W2Mo2Se3Te5 (Pm) (+1% uniaxial strain along [010]) was studied in optB88-vdW, where its DOS near E_F (about ±0.4 eV) equals 0.335 states/eV per atom. AuIn3As2Se2 (P-4m2, no. 115) was studied in PET-OMAD-S (machine-learned potential) (remark: without LO-TO splitting), where its highest phonon wavenumber at q = 0 (without LO–TO splitting) equals 215 1/cm. CdSnO2 (P4/nmm, no. 129) was studied in rSCAN (remark: doubtful: it includes the strain energy of another functional's geometry), where its formation energy equals -1.06 eV atom⁻¹. ordered W0.5Mo0.5S2 (P-6m2, no. 187) ((0001)-plane biaxial strain: +3%, cell clamped out of plane) was studied in B3PW91, where its theoretical bandgap energy equals 1.33 eV. As measured, unstrained W0.5Mo0.5S2 (alloy, P63/mmc) has a band gap of 1.4 eV (photoluminescence at ambient conditions). Within PBE+U, SrP2V2O8 (R-3, no. 148) is found to have an a of 4.904 Å and a lattice constant c of 22.88 Å. KAlZr2O6 (Amm2, no. 38) was studied in r2SCAN0, where its theoretical bandgap energy equals 5.65 eV. Within DFT-r2SCAN, Si4C3Ge (Amm2, no. 38) (uniaxially strained by +2.4% along [010], zero transverse strain) is found to have an average nearest-neighbor distance ⟨d_NN⟩ of 1.969 Å, a shortest bond length from Ge to its first coordination sphere of 2.238 Å and a longest center-to-vertex distance in the Ge coordination polyhedron of 2.241 Å. Within DFT-PBE, Ba2SnTiO6 (Amm2, no. 38) (under uniaxial strain of +0.5% in the [001] direction) is found to have a hole effective mass (harmonic mean over directions) of 1.095 m₀. Within DFT-PBEsol, ordered Mg0.25Zn0.75S0.75Te0.25 (P3m1, no. 156) (under uniaxial strain of -1.5% in the [11-20] direction) (remark: without LO-TO splitting) is found to have a highest phonon wavenumber at q = 0 (without LO–TO splitting) of 365 1/cm. cubic boron arsenide was studied in DFT-HSE06, where its theoretical bandgap energy equals 1.86 eV. In experiments on BAs (F-43m), the band gap is 1.82 eV (zincblende). Within GW (G0W0@PBEsol), GaB2N3 (Imm2, no. 44) (biaxial ε_∥ = -1.6%, (001) plane) is found to have a theoretical bandgap energy of 3.95 eV. cadmium hafnate (C2/m, no. 12) was studied in DFT-r2SCAN, where its volume equals 13.6 Å³ per atom. Within PBE+D3, K3Na3Cu6As4 (Cm) (-1.5% biaxial strain in the (001) plane) (remark: doubtful) is found to have a m_e* of 0.29 m₀. A freestanding sheet of BiSbTe3 (uniaxial strain ε_yy = +1.5%, y in-plane and ⊥ shortest lattice vector) was studied in DFT-PBEsol, where its a equals 4.261 Å, its lattice parameter b equals 7.550 Å, its average nearest-neighbor distance ⟨d_NN⟩ equals 3.023 Å, its distance between the outermost atomic planes equals 7.412 Å, its shortest bond length from Te to its first coordination sphere equals 2.963 Å and its longest center-to-vertex distance in the Te coordination polyhedron equals 3.205 Å. BeZnSe2 (P3m1, no. 156) (+4.5% shear deformation between [0001] and [11-20]) was studied in DFT-PBE, where its frequency of the lowest Γ-point optical mode (negative values denote imaginary frequencies) equals 72.82 1/cm and its average high-frequency dielectric constant equals 6.505. InGa2N3 (P3m1, no. 156) was studied in DFT-PBEsol, where its m_e* equals 0.09 m₀.